Computed values

| formula | symmetry | case | functional | remark | result | experimental value |
|---|---|---|---|---|---|---|
| V3GeS4O | P-6m2, #187 | - | SCAN | - | density of states within about 0.2 eV of the Fermi level 0.252 states/eV per atom; spin polarisation near the Fermi level 71.22 %; largest spin moment on one atom 2.538 μB | - |
| wurtzite AlAs | P63mc, #186 | - | GGA-PBEsol | - | elastic constant C33 146.7 GPa; elastic constant C44 30.94 GPa | - |
| NiAs-type CrTe | - | +1% uniaxial strain along [11-20] | WC | - | net moment 1.97 μB per atom | unstrained CrTe (P63/mmc): saturation moment per atom = 1.25 μB (0 K) |
| tetragonal CsAuCl3 perovskite | - | +1.6% uniaxial strain along [001] | GGA-PBEsol | - | energy relative to the unstrained cell 0.572 meV/atom; uniaxial stress, positive in tension 0.482 GPa | - |
| O3-type NaCoO2 | - | at 20 GPa | SCAN | - | volume 8.4 Å³ per atom | - |
| S2MoO9 | P4/mmm, #123 | - | GGA-PBEsol | - | volume 11.7 Å³ per atom | - |
| Ag2TiWO6 | R3, #146 | - | GGA-PBE | - | theoretical smallest direct gap 1.844 eV | - |
| NiAuPd2In2 | P3m1, #156 | on the lattice of NiAuCu2In2 | BLYP | - | theoretical band gap 0.00 eV | - |
| Ga2TeSe | R-3m | +2% biaxial strain in the (11-20) plane | GGA-PBEsol | - | lattice constant c 19.92 Å; density 6.322 g/cm³; mean distance to the nearest neighbour 2.786 Å; shortest distance from Te to its first shell of neighbours 2.882 Å; longest distance from Te to its first shell of neighbours 2.916 Å; strain normal to the (11-20) plane -1.569 % | - |
| HfTiO4 | Pc, #7 | - | GGA-PBEsol | - | energy of formation -3.39 eV per atom | HfTiO4 (orthorhombic alpha-PbO2 type, disordered, Pbcn): formation enthalpy = -2034 kJ/mol (powder, 298 K, oxide-melt solution calorimetry with tabulated oxide enthalpies) |
| HgZrO2Se | P4/mmm, #123 | - | GGA-PBE | doubtful: it includes the strain energy of another functional's geometry | energy of formation -1.65 eV per atom | - |
| PbSbAsO6 | P312, #149 | +2% biaxial strain in the (0001) plane | GGA-PBE | - | energy relative to the unstrained cell 9.375 meV/atom; mean in-plane stress, positive in tension 5.383 GPa | - |
| rock-salt MgTe | - | - | HSE06@PBE | - | theoretical smallest direct gap 3.108 eV | MgTe (F-43m): band gap = 3.6 eV |
| K2PdCl4 | P4/mmm, #123 | - | PET-OMat-S+D3(BJ) (machine-learned potential) | - | volume 28.6 Å³ per atom | volume = 28.77 Å³/atom (diffraction) |
| MgI2 | - | 2D sheet | GGA-PBEsol | - | lowest optical phonon at the zone centre (negative if imaginary) 62.53 cm⁻¹ | - |
| SnGeO2 | P4mm, #99 | - | rVV10 | - | energy of formation -1.32 eV per atom | - |